DFT results

Compound, Symmetry, System, Theory, Volume per atom [Å3/atom], experiment
cubic NbRu2Al, Fm-3m, -, optB88-vdW, 14.9, volume = 14.43 Å³/atom (diffraction)
V3Se4, C2/m, +1% biaxial strain in the (001) plane, DFT-PBEsol, 17.4, unstrained V3Se4 (C2/m): volume = 18.24 Å³/atom (diffraction)
wurtzite GaN, -, +0.5% equibiaxial strain in (0001), PBEsol+D3(BJ), 11.4, unstrained GaN (P63mc): volume = 11.52 Å³/atom (diffraction)
orthorhombic IrSi, -, P = 10 GPa, DFT-PBEsol, 13.5, IrSi (Pnma) at ambient pressure: volume = 13.99 Å³/atom (diffraction)
Cr3Si, Fm-3m, +1% biaxial strain in the (110) plane, MACE-MPA-0 (machine-learned potential), 11.5, unstrained Cr3Si (Pm-3n): volume = 11.81 Å³/atom (diffraction)
tetragonal PbBi, P4/mmm, -, optB88-vdW, 33.1, -
cubic BN, Fm-3m, -, non-SCC DFTB (tight binding), 7.0, BN (F-43m): volume = 5.91 Å³/atom (diffraction)
trigonal SnSi2CGe2, P3m1, +1% equibiaxial strain in (0001), DFT-PBEsol, 19.7, -
tetragonal Sr2HfTiO6, P4/m, -, DFT-PBEsol, 12.7, -
Ga3AlP2As2, Pmm2, -, DFT-PBE, 22.2, -
monoclinic In2GaAlS6, Cm, -, DFT-PBEsol, 21.8, -
trigonal Cd2PI, P3m1, +3% [11-20] uniaxial strain, DFT (LDA), 29.7, -
EuReC4, Pbam, -, PBE+U, 11.1, -
tetragonal Zn3P2, -, -1.6% equibiaxial strain in (001), PET-OMAD-S (machine-learned potential), 17.6, unstrained Zn3P2 (P42/nmc): volume = 18.59 Å³/atom (diffraction)
SnSiO4, C2, -2% uniaxial strain along [001], DFT-PBE, 18.4, -
trigonal CdHgZn2S4, P3m1, "P3m1 ordered phase, 40% dissimilar pairs", DFT-r2SCAN, 22.5, -
trigonal In2Al2N3Sb, P3m1, P = 0.5 GPa, rev-vdW-DF2, 16.6, -
In2NAs, P-4m2, at 4 GPa, PET-OMat-S (machine-learned potential), 21.1, -
hexagonal NaF, P63/mmc, -, PET-MAD-S 1.6 (machine-learned potential), 14.8, "NaF (Fm-3m): volume = 12.49 Å³/atom (341 K, diffraction)"
InAlAsP, Pm, -, SevenNet-0 (machine-learned potential), 24.7, -
Be2BiI, P3m1, -, r²SCAN+D4, 27.3, -
Al6N5P, P3m1, -, DFT-r2SCAN, 11.7, -
cubic Ti4Co7Ge6, Im-3m, P = 6 GPa, DFT-r2SCAN, 12.5, -
K3Fe2Cl7, I4/mmm, -, DFT-PBE, 25.9, -
trigonal HgZn5Se3Te3, P3m1, -, DFT-PBEsol, 26.1, -
cubic Li2CuIn, Fm-3m, -, DFT-PBEsol, 14.8, -
monoclinic Sn3Si3N8, Pm, -1.2% equibiaxial strain in (010), PET-OMat-S (machine-learned potential), 13.3, -
YScAl2N4, R-3m, -, DFT-r2SCAN, 10.6, -
anatase HfO2, I41/amd, -, DFT-PBEsol, 13.8, HfO2 (P21/c): volume = 11.53 Å³/atom (diffraction)
orthorhombic AsSI, Pnma, +1% equibiaxial strain in (001), rev-vdW-DF2, 27.4, -
trigonal In5Al3N4P4, P3m1, +2% equibiaxial strain in (0001), DFT-PBE, 19.3, -
hexagonal ScGaO3, P63/mmc, -1% equibiaxial strain in (0001), PET-OMat-S (machine-learned potential), 11.3, -